At the HSE06 level, Rb2LiInF6 in Fm-3m shows a computed smallest direct gap of 7.848 eV.
According to HSE06+D3(BJ), InGaS2 in Cm has a computed smallest direct gap of 2.628 eV.
According to PBEsol, K2TeBr4I2 in I4/m (+3% biaxial strain in the (001) plane) has a computed smallest direct gap of 2.110 eV.
At the HSE06+D3(BJ) level, W4S3Se5 in P3m1 (-2.4% biaxial strain in the (0001) plane) shows a computed smallest direct gap of 1.563 eV.
In the lab, unstrained Li3TaO4 (alloy, Fm-3m) shows a smallest direct gap of 4.95 eV (diffuse reflectance). At the rev-vdW-DF2 level, Li3TaO4 in C2/m ((001) in-plane biaxial strain of -1%) shows a computed smallest direct gap of 2.739 eV.
At the DSH level, Sr2In2O5 in I-42m shows a computed smallest direct gap of 4.508 eV.
At the B3LYP level, α-PtO2 in P6_3mc (+2% biaxial strain in (0001), no Poisson relaxation) shows a computed smallest direct gap of 3.815 eV.
According to PBEsol0+SOC, Pb5S2Se3 in R3m has a computed smallest direct gap of 2.352 eV.
At the AM05 level, Sr2Cu2SSeF2 in P4mm shows a computed smallest direct gap of 1.393 eV.
At the B3PW91 level, In5AlAs2Sb4 in P3m1 ((0001) in-plane biaxial strain of +1%) shows a computed smallest direct gap of 0.429 eV.
At the DSH level, Zn5S4Se in I-4 shows a computed smallest direct gap of 3.752 eV.
At the PBE0+SOC level, CsSnO6I in P312 shows a computed smallest direct gap of 5.152 eV, an arithmetic mean of the Voigt and Reuss shear moduli of 22.54 GPa, a Young's modulus (Voigt–Reuss–Hill average) of 59.01 GPa, a c11 of 149.4 GPa, a c12 of 77.67 GPa and a c13 of 15.49 GPa.